DFT results

Compound	Space group	System	measured	Method	Remark	Average volume per atom [Å3/atom]
ClGa2Sb	P-6m2, No. 187	external pressure of 0.5 GPa	-	rev-vdW-DF2	-	27.5
Mg3N8Si4Zn	P1, No. 1	-	-	GGA-PBEsol	-	10.6
CuNi4Sn5	P4/m, No. 83	-	-	r²SCAN	-	16.5
Pb4S5Sn	I4/mmm, No. 139	external pressure of 8 GPa	-	GGA-PBEsol	-	22.7
ordered Hg0.5Zn0.5S	Cm, No. 8	+1.6% equibiaxial strain in (001)	-	PET-MAD-S 1.6+D3(BJ) (machine-learned potential)	-	22.5
CuPt-ordered In0.5Ga0.5Sb	-	-	-	PET-MAD-S 1.6 (machine-learned potential)	-	32.0
GeScSb3Te7	P3m1	-	-	DFT-LDA	-	29.7
cesium	Im-3m, No. 229	-	volume = 110.45 Å³/atom (5 K, diffraction)	DFT-LDA	-	75.8
InGaAl2S5O	P1	-	-	GGA-PBEsol	-	18.7
niobium disulfide	P-3m1, No. 164	external pressure of 8 GPa	-	PBE+D3(BJ)	-	16.3
Tl4PbTe3	I4/mcm	-	volume = 31.96 Å³/atom (diffraction)	PET-OMAD-S (machine-learned potential)	-	31.2
potassium niobate	P4mm, No. 99	-2.25% strain applied along the [110] axis	unstrained KNbO3 (P4mm): volume = 12.98 Å³/atom (diffraction)	WC	-	12.7
La2Li2O10Ti3	I4/mmm, No. 139	external pressure of 8 GPa	-	PET-OMAD-S (machine-learned potential)	-	10.7
silicon dicarbide	P-3m1, No. 164	-0.5% equibiaxial strain in (0001)	-	Tersoff (force field)	-	9.3
AsGa3Sb2	Imm2, No. 44	-0.5% strain applied along the [010] axis	-	PET-OMAD-S (machine-learned potential)	-	26.4
AsClTa	R3m, No. 160	external pressure of 1 GPa	-	optB88-vdW	-	19.8
O3Pb2SSr2	Fmm2, No. 42	+0.8% equibiaxial strain in (001)	-	rev-vdW-DF2	-	21.3
C2Ge2Pb5Sn	R3m, No. 160	-	-	PET-MAD-S 1.6 (machine-learned potential)	-	25.9
ordered Sn0.875Ge0.125	P-43m, No. 215	+1.5% equibiaxial strain in (110)	-	GFN1-xTB (tight binding)	-	33.1
Pt2GeSi	Pmn21	at 10 GPa	-	GGA-PBE	-	15.3
B2NSb	P-6m2, No. 187	-	-	DFT-LDA	-	14.4
Ge2Mn	Fmmm, No. 69	-	-	GGA-PBEsol	not the ground state	14.1
vanadium dioxide(B)	-	-	volume = 11.42 Å³/atom (diffraction)	PET-OMat-S (machine-learned potential)	-	12.0
ordered WS0.5Se1.5	P3m1, No. 156	-	-	GFN1-xTB (tight binding)	-	18.3
B1 lead sulfide	-	-	volume = 26.15 Å³/atom (diffraction)	rVV10	-	27.4
O6Pb2SnTi	Fm-3m, No. 225	-1% strain applied along the [110] axis	-	GGA-PBEsol	-	12.7
FeCoB2	I-4m2	-	-	GGA-PBEsol	-	7.7
Ca2LaN4Ta	I-4m2, No. 119	-	-	MACE-MPA-0 (machine-learned potential)	-	14.5
nickel oxide	F-43m, No. 216	-	NiO (Fm-3m): volume = 9.12 Å³/atom (diffraction)	rigid-ion Morse (force field)	-	11.9
alpha-tin	Fd-3m, No. 227	external pressure of 2 GPa	Sn (Fd-3m) at ambient pressure: volume = 34.19 Å³/atom (diffraction)	GGA-PBE	-	35.1
BrF2Na	R-3m, No. 166	-	-	GGA-PBEsol	-	18.4
Nd4IrNi6Si6	Im-3m	-	-	GGA-PBE	-	16.4